Simulation summary

rhombohedral TaHf3C4 in R-3m was studied in PET-OMat-S (machine-learned potential), where its volume equals 12.2 Å³ per atom.
trigonal MoSeS in P-3m1 (-0.5% uniaxial strain along [11-20]) was studied in r²SCAN+D3(BJ), where its volume equals 19.1 Å³ per atom.
Within GGA-PBEsol, monoclinic NiPt2TiSi4 in Pm (+0.8% biaxial strain in the (010) plane) is found to have a volume of 14.5 Å³ per atom.
orthorhombic ordered Ge0.75Si0.25O2 in Cmmm (+3% biaxial strain in the (001) plane) was studied in rigid-ion Morse (force field), where its volume equals 9.5 Å³ per atom.
Within PET-OMAD-S (machine-learned potential), rhombohedral WLa2S6 in R-3 (at 4.5 GPa) is found to have a volume of 20.1 Å³ per atom.
stannite-type HgCu2SiTe4 was studied in PET-OMAD-S (machine-learned potential), where its volume equals 27.5 Å³ per atom.
Within PBE+U, triclinic VCr6Mn5O16 in P1 is found to have a volume of 11.4 Å³ per atom.
YScO3 in P3m1 was studied in WC, where its volume equals 12.0 Å³ per atom.
tetragonal Ba2SbF in P4/mmm was studied in GGA-PBEsol, where its volume equals 33.6 Å³ per atom.
hcp Mg in P63/mmc (+2.25% uniaxial strain along [11-20]) was studied in GGA-PBEsol, where its volume equals 22.5 Å³ per atom. When unstrained Mg (P63/mmc) is measured, the volume is 23.24 Å³/atom (diffraction).
HfTiO4 in I-4m2 (+1.6% biaxial strain in the (001) plane) was studied in r²SCAN, where its volume equals 12.9 Å³ per atom.
trigonal InAgAsCl in P3m1 (+1% biaxial strain in the (0001) plane) was studied in r²SCAN+rVV10, where its volume equals 27.9 Å³ per atom.
Within GFN1-xTB (tight binding), orthorhombic ordered Ga0.2Al0.8As in Imm2 is found to have a volume of 22.1 Å³ per atom.
cubic BiInLi2 in Fm-3m (at 2 GPa) was studied in GGA-PBEsol, where its volume equals 20.2 Å³ per atom.
cubic NbY in Pm-3m was studied in PET-OMat-S (machine-learned potential), where its volume equals 24.0 Å³ per atom.
WMoO4 in P-6m2 was studied in DFT-LDA, where its volume equals 10.8 Å³ per atom.